C6H11NSe5 [No. 1], under an applied pressure of 8 GPa
functional: HSE06+D3
calculated minimum direct band gap: 2.055 eV

AsCdInTe [No. 160]
functional: PBEsol0
calculated minimum direct band gap: 1.074 eV

elemental phosphorus [No. 166], uniaxial [0001] strain of +1.2%
functional: vdW-DF2
calculated minimum direct band gap: 2.868 eV
observed: unstrained P (A17, Cmce): band gap = 0.3 eV

ordered In0.1Ga0.1Al0.8As0.4P0.6 [No. 6], +1.5% biaxial strain parallel to (001), zero out-of-plane strain
functional: PBEsol
calculated minimum direct band gap: 1.359 eV

GaS [Pnnm], started as P21/c
functional: HSE06
calculated minimum direct band gap: 3.236 eV
observed: GaS (hexagonal layered, P63/mmc): smallest direct gap = 3.1 eV

ilmenite-type zinc metasilicate, uniaxial [0001] strain of +2.4%
functional: PBEsol
calculated minimum direct band gap: 3.855 eV

ordered Hf0.5Ti0.5SnS4 [No. 12]
functional: r²SCANh
calculated minimum direct band gap: 1.038 eV

CdZn3S4 [P-4m2]
functional: HSE12
calculated minimum direct band gap: 3.352 eV
observed: Cd0.25Zn0.75S (alloy, P63mc): band gap = 3.2 eV (film, optical absorption)